Simulation summary

Task: estimate the DFT (PBE) result for the delafossite PdCoO2(11-20) surface (R-3m) (7.2 Å film).
Answer: D(E) averaged from about 0.2 eV below to about 0.2 eV above EF 0.539 states/eV per atom

Q: What does hybrid DFT (HSE06) give for the orthorhombic AgCuS(100) surface (Cmcm) (7.8 Å film)?
A: The calculated minimum direct energy gap is 2.636 eV.
Experimentally, bulk AgCuS (room-temperature orthorhombic (beta), Cmc21) has a band gap of 1.25 eV (powder, 300 K, diffuse reflectance).

Task: estimate the DFT (PBEsol) result for the rhombohedral LiAg(10-10) surface (R-3m) (4.2 Å film) (remark: doubtful: it includes the strain energy of another functional's geometry).
Answer: surface energy per unit area 0.89 J/m²

Q: What does PET-MAD-S 1.6 (machine-learned potential) give for a neutral Se vacancy (V_Se) (next to 3 Nb) in trigonal NbMoS2Se2 (P3m1) (24-atom cell, from the pure elements) (remark: doubtful: it includes the strain energy of another functional's geometry)?
A: The formation energy is 2.35 eV.

Task: estimate the DFT (r2SCAN) result for the hexagonal NiSe(10-10) surface (P6_3/mmc) (12.7 Å film).
Answer: D(E) averaged from about 0.2 eV below to about 0.2 eV above EF 0.610 states/eV per atom

Task: estimate the DFT (PBEsol) result for a neutral Rb vacancy (V_Rb) (site 1 of 2) in hexagonal RbMgF3 (P6_3/mmc) (30-atom cell, from the pure elements).
Answer: formation energy 6.59 eV

Task: estimate the RPBE result for tetragonal MgMnN2 (I-42d) (remark: doubtful: it includes the strain energy of another functional's geometry).
Answer: formation energy per atom -0.45 eV per atom

Q: What does rev-vdW-DF2 give for a two-dimensional crystal of trigonal PbBr2 (P-3m1) (1 layer)?
A: The cleavage energy Ecl is 0.17 J/m².

Task: estimate the DFT (PBEsol) result for the (100) surface of Mo2CoS4 (C2/m) (11.0 Å film).
Answer: work function Φ 3.89 eV

Q: What does optB88-vdW give for a sheet of FePTe3 (C2/m) (1 layer) (remark: doubtful: the average over energy may be far from the value at the Fermi level itself, and can even change the other way)?
A: The D(E) averaged from about 0.2 eV below to about 0.2 eV above EF is 0.559 states/eV per atom.

Q: What does DFT (PBEsol) give for the orthorhombic WMo2(001) surface (Cmcm) (6.7 Å film)?
A: The surface energy per unit area is 3.35 J/m².

Task: estimate the DFT (PBE) result for trigonal TaSi2 (P3_112).
Answer: D(E) averaged from about 0.4 eV below to about 0.4 eV above EF 0.304 states/eV per atom

Q: What does rigid-ion Morse (force field) give for orthorhombic GeSiO4 (Cmmm)?
A: The volume is 8.9 Å³ per atom.

Q: What does PBE+D3(BJ) give for As substituting for Se (site 1 of 2) in 4Hb-TaSe2 (P63/mmc) (1 in 24)?
A: The unit-cell edge length a is 3.433 Å, the lattice parameter c is 24.41 Å, the average bond length at the dopant site (3 nearest neighbors) is 2.583 Å and the ΔV_atom/V_atom is -0.450 %.

Q: What does PET-OMat-S (machine-learned potential) give for monoclinic TiW4 (C2/m) (remark: without LO-TO splitting)?
A: The ω_max(Γ) is 269 cm⁻¹.

Q: What does vdW-DF-cx give for CoCu (C2/m)?
A: The D(E) averaged from about 0.2 eV below to about 0.2 eV above EF is 0.957 states/eV per atom, the spin polarization near the Fermi level is -62.31 % and the highest spin magnetic moment among all atomic sites is 1.599 μ_B.

Q: What does DFT (PBE) give for the C54 TiGe2(100) surface (7.5 Å film) (remark: doubtful: it includes the strain energy of another functional's geometry)?
A: The surface energy per unit area is 1.52 J/m².

Q: What does DFT (PBE) give for the tetragonal TiMoN(100) surface (I-4m2) (8.5 Å film)?
A: The avg. NN distance rNN is 2.051 Å, the geometric slab thickness excluding atomic radii is 6.895 Å and the smallest interatomic separation is 1.998 Å.

Task: estimate the r²SCAN+rVV10 result for GeSb2Se2Te2 (R-3m) (remark: doubtful: it includes the strain energy of another functional's geometry).
Answer: formation energy per atom -0.02 eV per atom

Q: What does DFT (PBE) give for the tetragonal SnTiO4(110) surface (I4_1md) (9.5 Å film)?
A: The valence band maximum below the vacuum level is 7.75 eV.

Task: estimate the DFT-LDA result for Cu substituting for Be in Be3P2 (Ia-3) (1 in 24) (remark: doubtful: it includes the strain energy of another functional's geometry).
Answer: substitution energy 0.41 eV

Task: estimate the DFT (PBEsol) result for monoclinic In4PSb3 (Cm).
Answer: formation energy per atom -0.08 eV per atom

Task: estimate the DFT (PBE) result for Cu at the Zn position (Cu_Zn) (site 4 of 5) in monoclinic MgZn5S6 (Cm) (1 in 15).
Answer: unit-cell edge length a 14.36 Å, b-axis lattice constant 3.863 Å, lattice parameter c 9.233 Å, average bond length at the dopant site (4 nearest neighbors) 2.318 Å and ΔV_atom/V_atom -0.569 %

Q: What does DFT (PBE) give for a two-dimensional crystal of monoclinic W2MoS4Se2 (Cm) (2 layers)?
A: The calculated bandgap energy is 1.27 eV.

Task: estimate the DFT (PBE) result for the 4H-Ge(0001) surface (13.4 Å film, hydrogen-capped).
Answer: surface energy referenced to the bulk and molecular H2 0.238 J/m²

Task: estimate the WC result for Li at the Na position (Li_Na) in cubic Cs2NaInF6 (Fm-3m) (1 in 4).
Answer: calculated widest band gap in the vicinity of the Fermi level 5.205 eV and calculated E_LUMO − E_HOMO 5.205 eV

Q: What does optB86b-vdW give for tetragonal MnAu2 (I4/mmm)?
A: The D(E) averaged from about 0.2 eV below to about 0.2 eV above EF is 0.328 states/eV per atom, the avg. Fermi velocity vF is 7.803 10⁵ m/s, the spin polarization near the Fermi level is -4.95 % and the highest spin magnetic moment among all atomic sites is 3.784 μ_B.
Measurements on MnAu2 (I4/mmm) find an ordered moment of 3.5 μB (for Mn).

Q: What does vdW-DF-cx give for a two-dimensional crystal of trigonal HfSeTe (P3m1) (4 layers) (remark: doubtful)?
A: The work function Φ is 4.99 eV.

Q: What does PET-MAD-S 1.6 (machine-learned potential) give for the B-type Sc2O3(100) surface (10.8 Å film)?
A: The surface energy per unit area is 1.36 J/m².

Task: estimate the PET-OMat-S (machine-learned potential) result for orthorhombic ZrTiSi2 (Pmc2_1).
Answer: shear modulus (VRH average) 88.35 GPa, E_VRH 218.9 GPa and isotropic Poisson ratio (VRH) 0.239

Task: estimate the DFT-LDA result for Nb4S3Se4Te (Cm).
Answer: D(E) averaged from about 0.4 eV below to about 0.4 eV above EF 0.726 states/eV per atom

Task: estimate the DFT (PBEsol) result for the (11-20) surface of CuGaOS (P3m1) (6.9 Å film) (remark: doubtful).
Answer: work function Φ 5.09 eV